Na2Tl2B10O17 (C2/c): calculated and measured properties

Volume. Calculations give 12 Å³/atom with r2SCAN. Measurements give 11.89 Å³/atom (diffraction).